Calculated properties

We ran LDA (VWN) on trigonal Fe₂Si [P3̄m1, #164] and found that its magnetization M is 0.7 μ_B/atom. When tetragonal GdFe₂Si₂ [I4/mmm, #139] is calculated with r²SCAN, the magnetization M is 1.8 μ_B/atom. We ran r²SCAN+rVV10 on L12 Ni₃Co [Pm3̄m, #221] (+0.8% (001) biaxial strain) (remark: doubtful: the cells may be in different spin or electronic states, so their differences needn't come from the stated change) and found that its magnetization M is 1.0 μ_B/atom. Measurements on unstrained Ni3Co (alloy, Fm-3m) find a saturation moment per atom of 0.9625 μB (magnetic induction). When cubic Mn₂CoIn [F4̄3m, #216] ((111) plane strained biaxially by -1.5%, remaining dimensions unchanged) is calculated with optPBE-vdW (remark: not the ground state), the magnetization M is 1.9 μ_B/atom. In experiments on unstrained Mn2CoIn (F-43m), the saturation moment per atom is 0.475 μB (polycrystal, 5 K, SQUID). We ran optB88-vdW on rhombohedral TiCo₃ [R3̄m, #166] and found that its magnetization M is 0.6 μ_B/atom. When TlCoCl3 [P63/mmc] (-2.4% biaxial strain in the (10-10) plane) is calculated with TM, the magnetization M is 0.6 μ_B/atom. We ran LDA on CrTiSi3C5 [P3m1] (-0.5% biaxial strain in the (0001) plane) and found that its magnetization M is 0.2 μ_B/atom. We ran r²SCAN on tetragonal CoTiNi₂N [P4/mmm, #123] (using the CoPtNi₂N cell parameters) (remark: doubtful) and found that its magnetization M is 0.1 μ_B/atom. We ran r²SCAN on Co3Pt6NiPd2 [P-1] and found that its magnetization M is 0.8 μ_B/atom. When L12 MnZn3 [Pm-3m] is calculated with OFR2 (remark: not the ground state), the magnetization M is 0.7 μ_B/atom. We ran r²SCAN-L on cubic VFeCoSi [F4̄3m, #216] and found that its magnetization M is 0.5 μ_B/atom. In experiments on VFeCoSi (alloy, Fm-3m), the saturation moment per atom is 0.525 μB (film, 10 K, saturation magnetisation). We ran PBEsol on rhombohedral NiSnO₃ [R3̄, #148] (uniaxial [112̄0] strain of -2.25%) and found that its magnetization M is 0.4 μ_B/atom. When trigonal AcCuSeO₆ [P312, #149] is calculated with r²SCAN+rVV10, the magnetization M is 0.2 μ_B/atom. We ran HSE12 on cubic Mn₂FeGe [F4̄3m, #216] and found that its magnetization M is 2.9 μ_B/atom. When rhombohedral Hf₂CrMn₃ [R3̄m, #166] (uniaxial [11̄00] strain of +1.5%) is calculated with PBEsol, the magnetization M is 0.3 μ_B/atom. When trigonal ordered Cd₀.₅Hg₀.₅MnTe₂ [P3m1, #156] is calculated with PBEsol (remark: not the ground state), the magnetization M is 1.2 μ_B/atom. When CoNi3Al2 [P2/m] is calculated with PBEsol+SOC, the magnetization M is 0.3 μ_B/atom. When CaIrFeGe2 [F222] is calculated with PBEsol (remark: doubtful: it relaxed to a cell whose proportions differ from the given one's by over 8%), the magnetization M is 0.2 μ_B/atom. When Y6Co4NiPd [I4/mmm] (+1.2% uniaxial strain along [100]) is calculated with r²SCAN+rVV10, the magnetization M is 0.2 μ_B/atom. We ran HSE12 on MoRu [Pm-3m] and found that its magnetization M is 0.8 μ_B/atom. We ran LDA (VWN) on cubic MoMn₂Al [Fm3̄m, #225] (-1.5% (001) biaxial strain) and found that its magnetization M is 0.0 μ_B/atom. When rhombohedral CsFeF₆ [R3̄m, #166] is calculated with WC, the magnetization M is 0.4 μ_B/atom. We ran LDA on V3GaO8 [Cm] (-3.6% uniaxial strain along [010], other dimensions held) and found that its magnetization M is 0.2 μ_B/atom. When hexagonal TiAs [P6̄m2, #187] (-3% (0001) biaxial strain) is calculated with LDA, the magnetization M is 0.2 μ_B/atom. When cubic Sr₆AlFeO₂ [Fm3̄m, #225] (uniaxial [111] strain of -1.5%, laterally clamped) is calculated with HSE06 (remark: doubtful: the run may have ended in a false, metastable or unconverged electronic or spin state), the magnetization M is 0.1 μ_B/atom. We ran PBEsol on tetragonal PdFeOTe [P4/nmm, #129] (P = 4.5 GPa) and found that its magnetization M is 0.7 μ_B/atom. When trigonal YFe₂S₃ [P3̄m1, #164] is calculated with LDA (remark: not the ground state), the magnetization M is 1.1 μ_B/atom. We ran r²SCAN+SOC on Heusler Co₂MnGa [Fm3̄m, #225] and found that its magnetization M is 1.1 μ_B/atom. When it is measured, the saturation moment per atom is 1.01 μB (L21, spontaneous magnetisation at 4.2 or 5 K). When trigonal WReSe₃Te [P3m1, #156] is calculated with LDA, the magnetization M is 0.0 μ_B/atom. We ran PBEsol on hexagonal PuCl₃ [P6₃/m, #176] ((0001) plane strained biaxially by +4.5%, remaining dimensions unchanged) and found that its magnetization M is 1.2 μ_B/atom. We ran r²SCAN+SOC on cubic Ba₂LaFeO₆ [Fm3̄m, #225] (remark: not the ground state) and found that its magnetization M is 0.3 μ_B/atom. We ran SCAN on cubic Co₃Rh [Pm3̄m, #221] and found that its magnetization M is 1.7 μ_B/atom.